{"formula": "MnFeTe₂", "case": "freestanding sheet", "xc": "GGA-PBE", "calculated band gap [eV]": 0.00}
{"formula": "perovskite CdSnO₃", "case": "+0.75% uniaxial strain along [010]", "xc": "GGA-PBE", "calculated band gap [eV]": 0.63, "experiment": "unstrained CdSnO3 (Pnma): optical gap 3.0 eV (at an unstated temperature)"}
{"formula": "rock salt InN", "xc": "GGA-PBE", "remark": "doubtful: so small a gap may close between the k-points", "calculated band gap [eV]": 0.04, "experiment": "InN (phase not stated): band gap 0.7 eV (typical value)"}
{"formula": "Hf₂GeO₆", "sg": "Immm", "xc": "DFT-LDA", "calculated band gap [eV]": 0.61}
{"formula": "Ca₄Bi₂O", "sg": "I4/mmm", "xc": "GGA-PBE", "calculated band gap [eV]": 0.82}
{"formula": "Sr₂TiRuO₆", "sg": "I4/m", "case": "+1.6% biaxial strain in the (001) plane, other dimensions held", "xc": "AM05", "calculated band gap [eV]": 0.00}
{"formula": "Fe₂CoPd", "sg": "P4/mmm", "case": "-1.5% biaxial strain in the (001) plane", "xc": "GGA-PBE", "calculated band gap [eV]": 0.00}
{"formula": "t-Te", "case": "+1.2% uniaxial strain along [1-100]", "xc": "DFT-LDA", "remark": "doubtful: the gap is so narrow that the bands may be crossed or inverted", "calculated band gap [eV]": 0.06, "experiment": "unstrained Te (P3121): band gap 0.33 eV (298 K)"}
{"formula": "PtPdSe2S2", "sg": "P21", "case": "-1.5% uniaxial strain along [100]", "xc": "HSE", "calculated band gap [eV]": 1.14}
{"formula": "Ti₂NbN₃", "sg": "Pmmm", "case": "+0.75% shear strain between [001] and [010]", "xc": "GGA-PBEsol", "calculated band gap [eV]": 0.00}
{"formula": "LaGaAl₂O₆", "sg": "R3", "xc": "GGA-PBE", "calculated band gap [eV]": 3.75}
{"formula": "MgGeP2", "sg": "I-42d", "xc": "r2SCAN+rVV10", "calculated band gap [eV]": 1.64, "experiment": "MgGeP2 (sphalerite, F-43m): band gap 2.0 eV"}
{"formula": "cuprite-type Ag2O", "sg": "Pn-3m", "xc": "HSE03", "calculated band gap [eV]": 1.06, "experiment": "band gap 1.2 eV"}
{"formula": "BVCSn", "sg": "R3m", "xc": "PBE+D3(BJ)", "calculated band gap [eV]": 0.00}
{"formula": "Cu₂CoSnSe₄", "sg": "Fmm2", "xc": "GGA-PBEsol", "calculated band gap [eV]": 0.00}
{"formula": "Au₈O₃S", "sg": "P4̄2m", "case": "+1.6% biaxial strain in the (001) plane", "xc": "PW91", "calculated band gap [eV]": 0.49}